Computed values

Formula & Space group & System & Functional & Remark & Result & experimental value \\
\hline
ordered InTe0.5Se0.5 & R3m, #160 & sheet, layer count 2 & PBE+D3(BJ) & - & cleavage energy 0.30 J/m² & - \\
SnSi5Ge3C3 & Cm, #8 & - & GGA-PBEsol & - & density of states within about 0.4 eV of the Fermi level 0.106 states/eV per atom; energy of mixing from SnSi5Ge6 and SnSi5C6 in the Cm structure 283.8 meV/atom & - \\
InN & F-43m & S substituting for N, 1 in 16 & DFT-LDA & - & computed gap between filled and empty levels 0.000 eV & - \\
ZrS2 & P6_3/mmc, #194 & sheet, number of layers: 1 & vdW-DF & - & electron affinity 5.82 eV & - \\
ordered Cd0.5Zn0.5Cl2 & C2/m, #12 & sheet, layer count 2 & r²SCAN+D3(BJ) & - & electron affinity 3.65 eV & - \\
L21 VFe2Sn & - & neutral Sn antisite on the Fe site, 32-atom cell, chemical potentials of the pure elements & SevenNet-l3i5 (machine-learned potential) & not the ground state & defect formation energy 2.61 eV & - \\
4H-SiC & P63mc & N substituting for C (site 2 of 2), 1 in 16 & mBJ & - & computed widest gap near the Fermi level 2.294 eV; computed gap between filled and empty levels 0.000 eV & undoped SiC (4H, P63mc): band gap = 3.1 eV (298 K) \\
β-Si3N4 & - & C incorporated on the N sublattice (site 1 of 2), on 1 of 24 sublattice sites & GGA-PBE & doubtful: it includes the strain energy of another functional's geometry & substitution energy 3.28 eV & - \\
rutile RuO2 & - & neutral O monovacancy, 24-site supercell, μ_Ru at the Ru-rich limit & GGA-PBEsol & - & defect formation energy 2.21 eV & - \\
Sr2CaPbO & P4/mmm & - & GGA-PBEsol & - & bulk modulus 49 GPa & - \\
CdCl2-type CoCl2 & R-3m & - & rev-vdW-DF2 & - & energy of formation -0.68 eV per atom & formation enthalpy = -313 kJ/mol (CdCl2 type) \\
NbMoSe4 & P-6m2, #187 & - & PBE+D3(BJ) & - & lattice constant a 3.349 Å; lattice constant c 12.59 Å & - \\
ordered Na0.25Li0.75F & Pm-3m, #221 & - & GGA-PBE & - & mean electronic relative permittivity 1.983; long-wavelength refractive index (mean over directions) 1.408; birefringence (extraordinary less ordinary index) 0.000 & - \\
W5Mo & Cmmm, #65 & (010)-oriented surface, film thickness 4.5 Å & r²SCAN & - & surface energy 3.28 J/m² & - \\
Cs4Cd3PbBr12 & Im-3m, #229 & - & GGA-PBEsol & - & mean electron mass 0.48 electron masses & - \\
K2TeCl6 & Fm-3m, #225 & - & GGA-PBE & - & density 2.487 g/cm³; mean distance to the nearest neighbour 2.813 Å; lattice constant a 10.38 Å; mean distance from K to its 12 nearest neighbours 3.669 Å & a = 10.16 Å (K2PtCl6 type (J1_1)); K2TeCl6 (phase not stated): density = 2.645 g/cm³ \\
ordered AgMg0.5Zn1.5 & Cmcm, #63 & - & r²SCAN & doubtful: the cell and its end members may not have kept one structure & energy of mixing from AgZn2 and AgMg2 in the P63/mmc structure -32.73 meV/atom & - \\
Si7C & R3, #146 & As incorporated on the C sublattice, on 1 of 4 sublattice sites & PET-OMat-S (machine-learned potential) & - & substitution energy -1.04 eV & - \\
BeBr2 & P3121 & B substituting for Be, 1 in 9 & GGA-PBE & - & substitution energy 4.32 eV & - \\
SnGe2SeTe2 & P3m1 & (11-20) surface, 4.2 Å film & HSE06@PBE & - & ionization potential 5.11 eV & - \\
PtNiGe2 & Pmn2_1, #31 & (100)-oriented surface, film thickness 5.4 Å & GGA-PBEsol & - & density of states within about 0.2 eV of the Fermi level 0.541 states/eV per atom & - \\
ZnInAlS4 & R3m, #160 & (11-20)-oriented surface, film thickness 5.9 Å & GGA-PBE & - & mean distance to the nearest neighbour 2.334 Å; distance between the film's outermost nuclei 6.060 Å; shortest distance between two atoms 2.196 Å & - \\
epsilon-Au3In & - & - & PET-OMat-S (machine-learned potential) & - & volume 18.9 Å³ per atom & volume = 17.98 Å³/atom (diffraction) \\
cubic GaN & - & (110)-oriented surface, film thickness 6.4 Å & BLYP & - & ionization potential 5.61 eV & GaN (P63mc): ionisation energy = 7.5 eV (p-type; sum of electron affinity and band gap) \\